Calculated properties

Q: What does HSE06@PBE give for Sb substituting for P (site 2 of 2) in CdP2 in Pna21 (1 in 16)?
A: The computed width of the largest electronic gap close to E_F is 2.002 eV and the computed ε(lowest unoccupied) − ε(highest occupied) is 2.002 eV.
In experiments on undoped CdP2 (phase not stated), the band gap is 1.93 eV (approximate).

Q: What does r2SCAN+D3(BJ) give for P_{S} (site 3 of 3) in Mo2S3Se in P21/m, No. 11 (dopant: P, 8.33%) (remark: doubtful)?
A: The computed width of the largest electronic gap close to E_F is 0.529 eV.
In experiments on Mo2S3Se (alloy, P63/mmc), the optical gap is 1.79 eV (1 layer, photoluminescence).

Q: What does DFT-HSE06 give for ZrTiS4 in P-3m1, No. 164?
A: The computed width of the largest electronic gap close to E_F is 1.037 eV and the computed ε(lowest unoccupied) − ε(highest occupied) is 1.037 eV.

Task: estimate the PBE+rVV10L result for YScTa2O8 in P2.
Answer: computed width of the largest electronic gap close to E_F 4.222 eV and computed ε(lowest unoccupied) − ε(highest occupied) 4.222 eV